First-principles data

According to PET-OMAD-S (machine-learned potential), La2AuAgAl6 in P4mm (uniaxial strain ε = -1% along [010]) has a volume of 20.3 Å³ per atom.
At the SevenNet-0 (machine-learned potential) level, TiScAl2O6 in R3 shows a volume of 10.0 Å³ per atom.
According to RPBE, In2AlPSb2 in P3m1 (at p = 2 GPa) has a volume of 30.7 Å³ per atom.
According to PET-OMat-S (machine-learned potential), stannite copper manganese tin sulfide in I-42m ((100)-plane biaxial strain: +0.75%) has a volume of 20.7 Å³ per atom.
At the PBEsol level, lanthanum scandate in P3m1 (at p = 4 GPa) shows a volume of 13.2 Å³ per atom. Measurements on LaScO3 (Pnma) at ambient pressure find a volume of 13.31 Å³/atom (diffraction).
According to PET-MAD-S 1.6 (machine-learned potential), Ru2NiAl3 in Pmmm has a volume of 12.8 Å³ per atom.
According to PET-OMat-S (machine-learned potential), WMoCo2Al4 in Pmm2 ((001)-plane biaxial strain: -0.5%) (remark: not the ground state) has a volume of 13.8 Å³ per atom.
At the LDA level, LaCu2Ge2 in I4/mmm shows a volume of 17.1 Å³ per atom.
At the PET-OMat-S (machine-learned potential) level, InAlN2 in P3m1 (+1% uniaxial strain along [0001]) shows a volume of 13.3 Å³ per atom.
At the vdW-DF-C09 level, ZrWMo in Imma ((001)-plane biaxial strain: +1%) shows a volume of 18.2 Å³ per atom.
At the MACE-MPA-0 (machine-learned potential) level, α-PbO2-type SnO2 in Pbcn shows a volume of 12.3 Å³ per atom. As measured, SnO2 (P42/mnm) has a volume of 11.91 Å³/atom (diffraction).
According to PET-OMAD-S (machine-learned potential), TiTaAl6 in Cmmm has a volume of 15.6 Å³ per atom.
At the LDA level, PbGe in F-43m shows a volume of 31.2 Å³ per atom.
At the PBEsol level, HfZrSnSiO8 in Pmmm shows a volume of 11.4 Å³ per atom.
At the PBEsol level, CuGaW2O8 in P2 (+1.5% biaxial strain in the (001) plane) shows a volume of 10.8 Å³ per atom.
At the r2SCAN level, Mg2Sn2Se3S in I4/mmm (at p = 1 GPa) shows a volume of 23.2 Å³ per atom.
At the PBEsol level, Ga3NPAs in Cm shows a volume of 17.8 Å³ per atom.
At the vdW-DF-cx level, SrBaHf2O6 in P4/mmm shows a volume of 14.2 Å³ per atom.
According to SevenNet-0 (machine-learned potential), Zn4SnSiO8 in C2/m has a volume of 11.2 Å³ per atom.
According to LDA+U, zirconium silicate in Cmmm has a volume of 10.0 Å³ per atom. Experimentally, ZrSiO4 (I41/amd) has a volume of 10.93 Å³/atom (diffraction).
At the PBE level, HfZrNbN3 in Imm2 (uniaxial strain ε = +2% along [100]) shows a volume of 11.7 Å³ per atom.
At the PBE level, GeHfO4 in Cmmm shows a volume of 11.3 Å³ per atom. Experiment gives GeHfO4 (I41/a) a volume of 10.34 Å³/atom (diffraction).
According to rev-vdW-DF2, Mn2OSeI2 in Pmm2 has a volume of 24.6 Å³ per atom.
At the PET-OMAD-S (machine-learned potential) level, LiCuIn2Se4 in I-4 ((001)-plane biaxial strain: -2.4%) shows a volume of 24.4 Å³ per atom.